ZrTa3C4 [C2/m]
functional: GGA-PBEsol
density of states within about 0.4 eV of the Fermi level: 0.289 states/eV per atom

MnCoPd3Cu3 [P-4m2]
functional: r²SCAN
density of states within about 0.2 eV of the Fermi level: 1.035 states/eV per atom
spin polarisation near the Fermi level: -71.46 %
largest spin moment on one atom: 4.116 μB

Mo6Fe7Co4C5 [C2/m]
functional: GGA-PBE
magnetic moment: 0.56 μB/atom

CsCu3S2 [P-3m1]
functional: r2SCAN+D3(BJ)
hole mass (harmonic mean over directions): 0.748 m_e

Sm2FeB4 [Ibam]
functional: GGA-PBE
lattice constant a: 7.903 Å
lattice constant b: 10.82 Å
lattice constant c: 5.216 Å

Hf5NbN6 [C2/m], -1.5% biaxial strain in the (001) plane
functional: GGA-PBE
lattice constant a: 13.72 Å
lattice constant b: 3.147 Å
lattice constant c: 6.451 Å
density: 13.06 g/cm³
mean distance to the nearest neighbour: 2.215 Å
shortest distance from Nb to its first shell of neighbours: 2.285 Å

Ca4BiAs [I4mm], at 1.5 gigapascals
functional: PET-OMAD-S (machine-learned potential)
remark: without LO-TO splitting
highest zone-center phonon: 235 cm-1

NiO [R-3m], -1.5% biaxial strain in the (0001) plane
functional: GGA-PBE
strain normal to the (0001) plane: 1.808 %

monoclinic HfO2 [P21/c]
functional: GGA-PBE
lattice constant a: 5.164 Å
lattice constant b: 5.208 Å
lattice constant c: 5.346 Å
density: 9.863 g/cm³
mean distance to the nearest neighbour: 2.089 Å
β of the conventional cell: 99.65 °
expt.: a = 5.116, b = 5.172, c = 5.295 Å (on the paper's own axes), density = 10.108 g/cm³ (monoclinic, baddeleyite type, 298 K, X-ray density)

TaSi3C4 [P3m1]
functional: PBE+SOC
density of states within about 0.2 eV of the Fermi level: 0.339 states/eV per atom

Pb2TiVO6 [P4/mmm]
functional: SevenNet-l3i5 (machine-learned potential)
shear modulus (Hill average): 69.43 GPa
Young's modulus (Hill average): 182.4 GPa
elastic constant C11: 227.8 GPa
elastic constant C12: 122.1 GPa
elastic constant C13: 127.8 GPa
elastic constant C33: 263.6 GPa

HfSiC2 [P3m1], -1.5% biaxial strain in the (0001) plane
functional: GGA-PBE
hole mass (harmonic mean over directions): 1.422 m_e
mean in-plane stress, positive in tension: -5.377 GPa

Zn2SSe [P63mc], +3% biaxial strain in the (0001) plane, other dimensions held
functional: PET-OMat-S (machine-learned potential)
remark: without LO-TO splitting
highest zone-center phonon: 301 cm-1

ScIn2Al3N6 [P31m]
functional: GGA-PBEsol
lattice constant a: 5.685 Å
lattice constant c: 5.435 Å
density: 4.798 g/cm³
mean distance to the nearest neighbour: 1.948 Å

YCuOS [Pmm2], at 10 gigapascals
functional: GGA-PBE
volume: 15.8 Å³/atom

NiSb3 [Im-3]
functional: revPBE
density of states within about 0.4 eV of the Fermi level: 0.520 states/eV per atom

GeSi2N4 [Pm], -3% equibiaxial strain in (100)
functional: PBE+D3
hole mass (harmonic mean over directions): 1.284 m_e

Mg4SeTe3 [Cm], +3% biaxial strain in the (001) plane, other dimensions held
functional: B3LYP
theoretical band gap: 3.01 eV

SrHgPBr [Pmm2], -1% uniaxial strain along [001]
functional: GGA-PBE
lowest optical phonon at the zone centre (negative if imaginary): 35.46 cm⁻¹

Ge8SSe7 [Pm], +2.4% strain along the [010] axis, no transverse cell relaxation
functional: rev-vdW-DF2
mean distance to the nearest neighbour: 2.557 Å
shortest distance from Se to its first shell of neighbours: 2.571 Å
longest distance from Se to its first shell of neighbours: 2.632 Å

Be3CdO4 [Amm2], lattice fixed to that of Be3ZnO4
functional: GGA-PBE
mean distance to the nearest neighbour: 1.640 Å
mean distance from the Cd site to its 4 nearest neighbours: 2.051 Å

HZO [Pc], +2% biaxial strain parallel to (010), zero out-of-plane strain
functional: GGA-PBE
hole mass (harmonic mean over directions): 1.803 m_e

SnGe3 [P3m1], +1.5% shear strain between [1-100] and [0001]
functional: GGA-PBE
mean distance to the nearest neighbour: 2.549 Å
shortest distance from Sn to its first shell of neighbours: 2.624 Å
longest distance from Sn to its first shell of neighbours: 2.694 Å

HfVCl8 [P2]
functional: PBE+D3(BJ)
mean distance from the V site to its 6 nearest neighbours: 2.339 Å